Simulation summary

GaZnY (space group P6₃/mmc, No. 194)
functional: BEEF-vdW
volume: 20.5 Å³ per atom

HfTi2N (space group Cmmm)
functional: r²SCAN
lattice constant a: 4.586 Å
lattice constant b: 8.470 Å
lattice constant c: 3.050 Å
density: 8.081 g/cm³
mean distance to the nearest neighbour: 2.112 Å

C₁₄H₁₄I₂N₂OZn (space group P1̄, No. 2)
functional: rVV10
remark: doubtful
hole mass (harmonic mean over directions): 1.932 m_e

Hg₂Cd₅S₇ (space group R3m, No. 160)
functional: SevenNet-l3i5 (machine-learned potential)
shear modulus (Hill average): 15.12 GPa
Young's modulus (Hill average): 41.39 GPa
elastic constant C11: 77.14 GPa
elastic constant C12: 42.51 GPa
elastic constant C13: 37.75 GPa
elastic constant C33: 80.97 GPa

SnSrS₂ (space group Amm2, No. 38)
functional: mBEEF
energy of formation: -1.36 eV per atom

carbon dioxide (space group P4₂/mnm, No. 136), 6 GPa
functional: DFT-LDA
lowest optical phonon at the zone centre (negative if imaginary): 178.0 cm⁻¹

C₁₀HgMn₂O₁₀ (space group P1̄, No. 2)
functional: optPBE-vdW
volume: 15.7 Å³ per atom
experimental value: volume 16.19 Å³/atom (diffraction)

Rh₂SrBa₃O₉ (space group P3̄m1, No. 164), 1.5 GPa
functional: PBEsol+DMFT
largest lasting moment of a d shell in the paramagnet: 1.152 μB
largest instantaneous moment of a d shell: 1.783 μB

Hf2TaGe2 (space group P4/mbm)
functional: r²SCAN
lattice constant a: 6.918 Å
lattice constant c: 3.731 Å
density: 12.71 g/cm³
mean distance to the nearest neighbour: 2.636 Å

Ti2MnIr2PdAl2 (space group P-4m2), +1.6% biaxial strain in the (001) plane
functional: r²SCAN
remark: doubtful
energy relative to the unstrained cell: 5.067 meV/atom

SrCa2MoN4 (space group Pmn21)
functional: HSE
volume: 17.4 Å³ per atom

MoW₂Te₆ (space group P6̄m2, No. 187)
functional: rev-vdW-DF2
volume: 26.3 Å³ per atom